Calculated properties

Mn5Ni (P-62m)
functional: r2SCAN+rVV10
atomic volume: 10 Å^3/atom

monoclinic Cd1 Cu2 Ge1 S2 Se2 (C2)
functional: r²SCAN
atomic volume: 21 Å^3/atom

hexagonal Au3 Co2 Ti3 (P6̄2m)
functional: GGA-PBEsol
atomic volume: 15 Å^3/atom

trigonal Al3 Cu2 (P3̄m1)
functional: PET-OMat-S (machine-learned potential)
atomic volume: 15 Å^3/atom

triclinic C₆H₇FO₃ (P1)
functional: rVV10
atomic volume: 8 Å^3/atom
experimental value: volume = 8.39 Å³/atom (150 K, diffraction)

monoclinic S2 Se1 Sn3 (C2/c)
functional: r²SCAN
atomic volume: 25 Å^3/atom

LaAg2InO2Se2 (P4mm)
functional: vdW-DF2
atomic volume: 22 Å^3/atom

MgTa2S4 (Pnnm)
functional: r²SCAN
atomic volume: 18 Å^3/atom

monoclinic Ge1 In2 Sn5 Ti4 (Cm)
functional: PET-OMat-S (machine-learned potential)
atomic volume: 21 Å^3/atom

rhombohedral C1 Pb5 Si8 (R3m)
functional: LDA
atomic volume: 21 Å^3/atom

monoclinic Ga1 Li1 Rh1 Zn1 (Pm)
functional: MACE-MPA-0 (machine-learned potential)
atomic volume: 14 Å^3/atom

orthorhombic As1 O8 Sc2 V1 (Amm2)
functional: GGA-PBEsol
atomic volume: 13 Å^3/atom